Task: estimate the PBE+D3(BJ) result for Sn2Cu (space group I4/mmm).
Answer: volume 21.6 Å^3/atom

Q: What does PET-MAD-S 1.6 (machine-learned potential) give for orthorhombic Hf3ZrO8 (space group Pmm2) (under biaxial strain of +0.8% in the (100) plane)?
A: The volume is 11.3 Å^3/atom.

Q: What does PET-MAD-S 1.6 (machine-learned potential) give for fcc Ag?
A: The volume is 17.5 Å^3/atom.
In experiments on Ag (Fm-3m), the volume is 17.06 Å³/atom (diffraction).

Task: estimate the DFT (PBEsol) result for trigonal PbSi5C6 (space group P3m1) (under biaxial strain of +1.6% in the (10-10) plane).
Answer: volume 11.8 Å^3/atom

Q: What does r2SCAN meta-GGA give for cubic Pb2FeI6 (space group Fm-3m)?
A: The volume is 33.6 Å^3/atom.

Task: estimate the DFT (PBE) result for orthorhombic TaMoO4 (space group Cmmm).
Answer: volume 12.0 Å^3/atom

Task: estimate the DFT (PBE) result for tetragonal GaAl2As3 (space group I-4m2) (under biaxial strain of -2% in the (001) plane).
Answer: volume 23.1 Å^3/atom

Task: estimate the r2SCAN meta-GGA result for VTaC2 (space group R-3m).
Answer: volume 10.1 Å^3/atom

Q: What does PET-OMAD-S (machine-learned potential) give for trigonal InGaN2 (space group P3m1) (under uniaxial strain of -0.5% in the [0001] direction)?
A: The volume is 13.4 Å^3/atom.

Q: What does DFT (PBEsol) give for rhombohedral Ba3Ag2 (space group R-3) (under uniaxial strain of -2% in the [11-20] direction)?
A: The volume is 38.6 Å^3/atom.

Q: What does DFT (PBEsol) give for orthorhombic CuSnO2 (space group Imma)?
A: The volume is 16.7 Å^3/atom.

Task: estimate the r2SCAN meta-GGA result for cubic BaTaO3 (space group Pm-3m).
Answer: volume 13.8 Å^3/atom

Task: estimate the DFT (PBEsol) result for orthorhombic Ti2SiGeO8 (space group Immm) (under biaxial strain of +1.5% in the (001) plane).
Answer: volume 9.8 Å^3/atom

Q: What does PET-OMat-S (machine-learned potential) give for Ti2MnSn (space group Fm-3m)?
A: The volume is 16.6 Å^3/atom.

Q: What does MACE-MPA-0 (machine-learned potential) give for hexagonal YCo3B2 (space group P6/mmm)?
A: The volume is 10.8 Å^3/atom.
Measurements on it find a volume of 11.01 Å³/atom (diffraction).

Q: What does PBE+U give for monoclinic CaMn2O3 (space group P21/m)?
A: The volume is 14.5 Å^3/atom.

Task: estimate the optB88-vdW result for B1 TiC.
Answer: volume 10.2 Å^3/atom
In experiments on it, the volume is 10.13 Å³/atom (diffraction).

Q: What does DFT (PBEsol) give for trigonal HgSiBi2 (space group P3m1)?
A: The volume is 33.9 Å^3/atom.

Q: What does DFT-LDA give for LiIO3 (space group P63)?
A: The volume is 12.1 Å^3/atom.
In experiments on LiIO3 (P63), the volume is 13.44 Å³/atom (diffraction).

Q: What does r2SCAN meta-GGA give for hexagonal Cu3V2Sb4 (space group P63/mmc) (under uniaxial strain of -1.5% in the [1-100] direction)?
A: The volume is 18.2 Å^3/atom.

Task: estimate the DFT-LDA result for tetragonal InLiO (space group P4/mmm) (under 2.5 GPa).
Answer: volume 12.5 Å^3/atom

Q: What does PBE+D3(BJ) give for trigonal W3VS7Se (space group P3m1) (under biaxial strain of -2.4% in the (0001) plane)?
A: The volume is 16.7 Å^3/atom.

Task: estimate the MACE-MPA-0 (machine-learned potential) result for Al3P2As (space group P3m1).
Answer: volume 21.5 Å^3/atom

Task: estimate the DFT (PBEsol) result for EuNb2O6 (space group P4/mmm) (-2% uniaxial strain along [001]).
Answer: volume 13.4 Å^3/atom

Q: What does DFT (PBE) give for orthorhombic HfWSiGe (space group Pmmm)?
A: The volume is 16.6 Å^3/atom.

Q: What does r2SCAN meta-GGA give for orthorhombic AgCu5Sn2 (space group Pmm2) (under biaxial strain of +1.6% in the (001) plane)?
A: The volume is 15.1 Å^3/atom.

Q: What does WC give for cubic Li2La (space group Fd-3m)?
A: The volume is 25.2 Å^3/atom.

Q: What does PBE+D3 give for NaCl-type LaSb?
A: The volume is 34.3 Å^3/atom.
In experiments on it, the volume is 34.35 Å³/atom (diffraction).

Task: estimate the PET-OMAD-S (machine-learned potential) result for cubic Mo6GaBi (space group Pm-3).
Answer: volume 15.9 Å^3/atom

Q: What does DFT (PBEsol) give for Mg3Zn5O8 (space group Pm)?
A: The volume is 11.9 Å^3/atom.

Task: estimate the rev-vdW-DF2 result for orthorhombic FeSe (space group Cmme) (under uniaxial strain of +1.5% in the [010] direction).
Answer: volume 18.5 Å^3/atom
As measured, unstrained FeSe (P4/nmm) has a volume of 19.66 Å³/atom (295 K, diffraction).

Task: estimate the rigid-ion Morse (force field) result for cassiterite (SnO2) (under uniaxial strain of -2% in the [100] direction).
Answer: volume 11.9 Å^3/atom
In experiments on unstrained SnO2 (P42/mnm), the volume is 11.91 Å³/atom (diffraction).